DFT results

According to HSE, the (100) surface of HfRuSi [Pnma] (6.4 Å film) has a work function of 4.66 eV.
According to r2SCAN+SOC, C2TcU [Pnma] has a density of states within about 0.4 eV of the Fermi level of 1.125 states/eV per atom.
According to HSE, a neutral La-on-Mg antisite (next to 1 Au, 5 La, 4 Mg and 2 Pd) in Mg4La2PdAu [Amm2] (32-atom cell, from the pure elements) (remark: doubtful: it includes the strain energy of another functional's geometry) has a formation energy of 0.91 eV.
At the PBEsol+SOC level, cubic perovskite BaO3Zr shows a calculated widest gap near the Fermi level of 3.095 eV and a calculated gap between filled and empty levels of 3.095 eV. In the lab, it shows a band gap of 5.1 eV (powder, UV-vis diffuse reflectance).
According to LDA+U, Cr_Si in ilmenite-type MgO3Si (1 out of 8) has a net spin moment of the cell of 2.001 μB and a largest spin moment on one atom of 2.181 μB.
At the HSE level, V substituting for Ti (site 2 of 2) in CaTi3Bi4 [Fmmm] (1 in 12) shows a density of states within about 0.4 eV of the Fermi level of 0.290 states/eV per atom.
According to PET-OMat-S (machine-learned potential), the (101) surface of U2BiN2 [I4/mmm] (7.4 Å film) has a surface energy of 1.07 J/m².
At the r²SCAN level, neutral V_Sb (site 4 of 4) in Al2In5Sb7 [P1] (cell size N_atoms = 28) shows a mean outward shift of the defect site's first shell of neighbours of -0.252 Å and a largest shift of a host atom of 1.117 Å.
At the r2SCAN+SOC level, W_V in Hf2N3V [P-3m1] (1 out of 4) (remark: doubtful) shows a density of states within about 0.4 eV of the Fermi level of 0.510 states/eV per atom.
At the GGA-PBEsol level, a (100) film of Au3Ag8 (about 9 Å thick ({510} on the underlying cubic axes)) shows a lattice constant a of 4.061 Å, a lattice constant b of 10.33 Å, a mean distance to the nearest neighbour of 2.804 Å and a height between the outermost atoms of 8.115 Å.
According to GGA-PBEsol, neutral V_Al in Al2Cu3Y [P6/mmm] (cell size N_atoms = 54) has a density of states within about 0.4 eV of the Fermi level of 0.475 states/eV per atom.
At the r²SCAN level, a (110)-oriented slab of AgRhTi4 (~8 Å thick, outermost Rh replaced by Ir) shows a density of states within about 0.2 eV of the Fermi level of 0.835 states/eV per atom, a spin polarisation near the Fermi level of 3.98 % and a largest spin moment on one atom of 1.190 μB.
At the r²SCAN level, BiSc4Se2 [P21/m] shows a lattice constant a of 3.935 Å, a lattice constant b of 12.75 Å and a lattice constant c of 6.638 Å.
According to GGA-PBEsol, Al_Ge in AgGeSc [P-6m2] (1 out of 12) has a substitution energy of 0.25 eV.
At the TASK level, MgNiSc(1 1 0) surface [P4/mmm] (thickness t = 9.0 Å) shows a work function of 3.31 eV.
At the HSEsol level, As4Ba3Mg2(0 1 0) surface [C2/m] (thickness t = 9.1 Å) shows an ionization potential of 3.11 eV.
At the HSE level, Ag_Pd in Pd2Sn3 [P63/mmc] (1 out of 12) shows a density of states within about 0.4 eV of the Fermi level of 0.297 states/eV per atom.
According to r2SCAN+D3(BJ), neutral Te_Se (site 3 of 7) in ordered PtSe1.4Te0.6 [Cm] (cell size N_atoms = 45) has a density of states within about 0.4 eV of the Fermi level of 0.299 states/eV per atom.
According to r²SCAN, VW2(0 0 1) surface [I4/mmm] (thickness t = 9.2 Å) has a density of states within about 0.2 eV of the Fermi level of 1.434 states/eV per atom.
At the GGA-PBEsol level, neutral Vac_Ir in Ir3VY2 [R-3m] (24 atoms per supercell, pure elements as reference) shows a formation energy of 3.26 eV.
At the RS-DDH level, Ge2In2O7 [Fd-3m] shows a calculated band gap of 3.55 eV. In the lab, Ge2In2O7 (C2/m) shows a band gap of 4.43 eV.
According to r²SCAN, CGeSi2(1 0 0) surface [C2] (thickness t = 17.2 Å) has an ionization potential of 5.14 eV.
According to GGA-PBEsol, Co3Ni2Si10 [I4/mmm] has an elastic constant C33 of 257.9 GPa, an elastic constant C44 of 105.8 GPa and a Poisson's ratio (Hill average) of 0.312.
At the HSE level, S_N (next to 6 Y) in LuN2Y [P-3m1] (doped with 16.7% sulfur) shows a calculated widest gap near the Fermi level of 1.012 eV and a calculated gap between filled and empty levels of 0.000 eV.